Simulation summary

DFT (PBEsol) run on rhombohedral GdYPt2Bi2 in R3m, Y-site Zr, 1 in 4 finished: a-axis lattice constant = 4.702 Å, c = 23.08 Å, average of the 4 shortest interatomic distances from the doping site = 2.752 Å, change in average atomic volume = -0.528 %
DFT (PBE) run on Cs2O in R-3m finished: a-axis lattice constant = 4.243 Å, c = 22.51 Å, D_calc = 4.000 g/cc, average distance from each atom to its closest neighbor = 2.881 Å, minimum interatomic distance = 2.881 Å [experimental value: a = 4.256, c = 18.99 Å (anti-CdCl2 type, single crystal, single-crystal X-ray diffraction), density = 4.65 g/cm³]
DFT (PBE) run on trigonal TiSiC2 in P3m1, Ti-site Ta (site 2 of 3), 1 in 9 finished: a-axis lattice constant = 3.207 Å, c = 16.04 Å, average of the 4 shortest interatomic distances from the doping site = 2.052 Å, change in average atomic volume = 0.598 %
DFT (r2SCAN) run on monoclinic Pb4TeSe3 in C2/m finished: a-axis lattice constant = 7.676 Å, unit cell dimension b = 4.432 Å, c = 14.69 Å, D_calc = 8.052 g/cc, average distance from each atom to its closest neighbor = 3.115 Å, average distance from Te to its 6 nearest neighbors = 3.236 Å
DFT (r2SCAN) run on nitratine (NaNO3) in R-3c, Li substituting for Na, 1 in 8 finished: a-axis lattice constant = 5.014 Å, c = 16.12 Å, average of the 6 shortest interatomic distances from the doping site = 2.190 Å, change in average atomic volume = -2.746 %
r2SCAN+rVV10 run on Mo8S4AsTe11 in P3m1 finished: a-axis lattice constant = 6.874 Å, c = 13.57 Å
DFT (PBE) run on tetragonal Si3C in P-4m2, Si-site P (next to 2 C), 4.17% P finished: a-axis lattice constant = 3.453 Å, c = 4.993 Å, average of the 2 shortest interatomic distances from the doping site = 1.957 Å, change in average atomic volume = -0.276 %
DFT (PBE) run on ZnSnAs2 in P-4m2 finished: a-axis lattice constant = 4.217 Å, c = 5.903 Å
DFT (r2SCAN) run on trigonal GaAl5N3As3 in P3m1 finished: a-axis lattice constant = 3.556 Å, c = 17.46 Å
DFT (PBE) run on SrCaCu2Sb2 in P-3m1, Pb substituting for Cu, 1 in 8 finished: a-axis lattice constant = 4.558 Å, c = 8.781 Å, average of the 3 shortest interatomic distances from the doping site = 2.955 Å, change in average atomic volume = 4.723 %
DFT-LDA run on trigonal GaInSb2 in P3m1 finished: a-axis lattice constant = 4.409 Å, c = 7.294 Å
DFT (PBEsol) run on orthorhombic W2GeSi3 in Amm2, Ge-site Bi, 25% Bi finished: a-axis lattice constant = 4.612 Å, unit cell dimension b = 4.621 Å, c = 8.032 Å, average of the 10 shortest interatomic distances from the doping site = 2.758 Å, change in average atomic volume = 3.426 %
DFT (PBEsol) run on PtSe2, free-standing 2D crystal finished: a-axis lattice constant = 3.701 Å, z_max − z_min of the atomic positions = 2.593 Å
DFT (r2SCAN) run on monoclinic CuGaSiO4 in Cc, Cu-site Pb, 1 in 6 finished: a-axis lattice constant = 6.050 Å, unit cell dimension b = 10.65 Å, c = 5.701 Å, average of the 3 shortest interatomic distances from the doping site = 2.368 Å, change in average atomic volume = 4.048 %
DFT-LDA run on cubic CdO in Fm-3m finished: a-axis lattice constant = 4.656 Å, D_calc = 8.449 g/cc, average distance from each atom to its closest neighbor = 2.328 Å, minimum interatomic distance = 2.328 Å [experimental value: a = 4.696 Å (diffraction), density = 8.2 g/cm³ (rock-salt)]
DFT (PBEsol) run on Ga6N5As in P3m1, Sn substituting for Ga (site 2 of 6), 16.7% Sn finished: a-axis lattice constant = 3.291 Å, c = 17.74 Å, average of the 4 shortest interatomic distances from the doping site = 2.348 Å, change in average atomic volume = 7.644 %
PBE+D3(BJ) run on ZrTiAs2Br2 in P2/m finished: a-axis lattice constant = 6.118 Å, unit cell dimension b = 3.522 Å, c = 6.325 Å, D_calc = 5.470 g/cc, average distance from each atom to its closest neighbor = 2.591 Å, ∠(a, c) of the conventional cell = 91.69 degrees
DFT (PBE) run on tetragonal AgBS2 in I-42d, Ag-site Pb, 12.5% Pb finished: a-axis lattice constant = 5.610 Å, c = 8.509 Å, average of the 4 shortest interatomic distances from the doping site = 2.761 Å, change in average atomic volume = 2.217 %
rVV10 run on WHfS2Te2 in P3m1, Bi substituting for Te (next to 3 W), 1 in 8 finished: a-axis lattice constant = 3.556 Å, c = 13.35 Å, average of the 3 shortest interatomic distances from the doping site = 2.942 Å, change in average atomic volume = 0.751 %
DFT (PBEsol) run on Ba2Ag2PBi in P-6m2 finished: a-axis lattice constant = 4.708 Å
DFT (PBEsol) run on ScZnAlO4 in R3m, Cu substituting for Zn, 1 in 4 finished: a-axis lattice constant = 3.216 Å, c = 25.26 Å, average of the 4 shortest interatomic distances from the doping site = 1.978 Å, change in average atomic volume = -0.163 %
DFT (PBE) run on tetragonal Ni3Fe in I4/mmm finished: a-axis lattice constant = 3.540 Å, c = 7.083 Å
DFT (r2SCAN) run on triclinic InAl2Sb3 in P1 finished: a-axis lattice constant = 4.453 Å, unit cell dimension b = 7.721 Å, c = 11.77 Å
DFT (r2SCAN) run on WMoO6 in Pc finished: a-axis lattice constant = 5.281 Å, unit cell dimension b = 5.157 Å, c = 7.759 Å
DFT (PBE) run on TaMoN2 in P-3m1, P substituting for N (site 2 of 2), 12.5% P finished: a-axis lattice constant = 5.938 Å, c = 5.862 Å, average of the 6 shortest interatomic distances from the doping site = 2.364 Å, change in average atomic volume = 6.642 %
DFT (PBEsol) run on tetragonal Cd2SSe in P-4m2, under +1.5% of biaxial strain in the (001) plane finished: a-axis lattice constant = 4.278 Å, c = 5.827 Å
DFT (PBEsol) run on rhombohedral Sn2Si3 in R3m finished: a-axis lattice constant = 4.162 Å, c = 50.95 Å
DFT (PBEsol) run on LiAlH4 in P-43m finished: a-axis lattice constant = 4.006 Å, D_calc = 0.980 g/cc, average distance from each atom to its closest neighbor = 1.665 Å, minimum interatomic distance = 1.629 Å [experimental value: LiAlH4 (monoclinic, P21/c): density = 0.917 g/cm³]
DFT (PBEsol) run on rhombohedral CsGeBr3 in R3m, Ge-site In, 1 in 7 finished: a-axis lattice constant = 7.777 Å, c = 9.571 Å, average of the 6 shortest interatomic distances from the doping site = 2.830 Å, change in average atomic volume = 0.296 %
DFT (PBE) run on monoclinic MgHg4S5 in Cm, Hg-site In (site 1 of 4), 1 in 12 finished: a-axis lattice constant = 7.304 Å, unit cell dimension b = 4.214 Å, c = 17.33 Å, average of the 4 shortest interatomic distances from the doping site = 2.526 Å, change in average atomic volume = 0.780 %
DFT (PBEsol) run on rhombohedral GaAlSb2 in R3m, Al-site Cd, under +2.4% of biaxial strain in the (0001) plane ({111} on the underlying cubic axes), 1 in 7 finished: a-axis lattice constant = 4.448 Å, c = 20.99 Å, average of the 4 shortest interatomic distances from the doping site = 2.773 Å, change in average atomic volume = -0.045 %
DFT (PBE) run on SrNbRu2Si2 in P4mm, Ti substituting for Nb, 1 in 4 finished: a-axis lattice constant = 4.094 Å, c = 7.166 Å, average of the 9 shortest interatomic distances from the doping site = 2.810 Å, change in average atomic volume = -0.251 %